With PBE, we obtain for NbSiO4 [Cmmm] a volume of 10 Å³ per atom.

With PET-MAD-S 1.6 (machine-learned potential), we obtain for ordered W0.75Mo0.25O3 [Pmm2] a volume of 14 Å³ per atom.

With PET-OMat-S (machine-learned potential), we obtain for Li2CdZnP2 [R3m] (uniaxial strain ε = -4.5% along [1-100]) a volume of 17 Å³ per atom.

Calculations on ordered Hf0.25Ti0.75Si [Pmmm] (pressurized to 7.5 GPa) with PBEsol yield a volume of 14 Å³ per atom.

Calculations on Ta3VO10 [Pm] (pressurized to 3 GPa) with PBEsol+U yield a volume of 13 Å³ per atom.

With PET-OMAD-S (machine-learned potential), we obtain for ordered Nb0.5Ta0.5N [P-6m2] a volume of 10 Å³ per atom.

With r2SCAN, we obtain for Al5BN3P3 [Cm] a volume of 14 Å³ per atom.

With PBEsol, we obtain for In2NSb [R3m] a volume of 22 Å³ per atom.

With PBEsol, we obtain for InScO3 [P63/mmc] a volume of 13 Å³ per atom.

With PET-OMat-S (machine-learned potential), we obtain for Sc2AlInN4 [Imma] (pressurized to 9 GPa) a volume of 11 Å³ per atom.

Calculations on SrCo2As2 [I4/mmm] with PET-OMat-S (machine-learned potential) yield a volume of 18 Å³ per atom.

With PBE, we obtain for TmYAg2 [Fm-3m] a volume of 24 Å³ per atom.

Calculations on GaAlO3 [Pm-3m] with SevenNet-l3i5 (machine-learned potential) yield a volume of 10 Å³ per atom.

With LDA, we obtain for CrS2 [I-42d] a volume of 20 Å³ per atom.

With r2SCAN, we obtain for ordered Sn0.125Si0.875 [Pm] ((100)-plane biaxial strain: +1.5%) a volume of 22 Å³ per atom.

With CHGNet 0.3.0 (machine-learned potential), we obtain for marcasite-type RuP2 [Pnnm] (-3% biaxial strain in the (100) plane) a volume of 15 Å³ per atom. Measurements on unstrained RuP2 (Pnnm) find a volume of 14.42 Å³/atom (diffraction).

Calculations on BaPr2MnO5 [P4/mbm] with PBE+U yield a volume of 15 Å³ per atom.

With MACE-MPA-0 (machine-learned potential), we obtain for MnMoPAs [P3m1] (remark: not the ground state) a volume of 14 Å³ per atom.

With LDA, we obtain for body-centered cubic titanium a volume of 16 Å³ per atom. Experiment gives it a volume of 17.68 Å³/atom (298 K, diffraction).

Calculations on NaCl-type silver chloride (initial space group P21/m) with PBEsol yield a volume of 20 Å³ per atom. Measurements on it find a volume of 21.33 Å³/atom (diffraction).

Calculations on In2PO5 [P-1] (-0.5% biaxial strain in the (001) plane) with MACE-MPA-0+D3(BJ) (machine-learned potential) yield a volume of 13 Å³ per atom. Experiment gives unstrained In2PO5 (P-1) a volume of 12.28 Å³/atom (diffraction).

With r2SCAN, we obtain for CdHgZn2S4 [Cm] ((010)-plane biaxial strain: -1.2%) a volume of 22 Å³ per atom.

With PET-OMat-S (machine-learned potential), we obtain for SrFeO2 [P4/mmm] ((001)-plane biaxial strain: +1.6%) a volume of 15 Å³ per atom. When unstrained SrFeO2 (P4/mmm) is measured, the volume is 13.84 Å³/atom (diffraction).

Calculations on BaPbSn2O6 [P4/mmm] (uniaxial strain ε = -0.8% along [110]) with r2SCAN yield a volume of 14 Å³ per atom.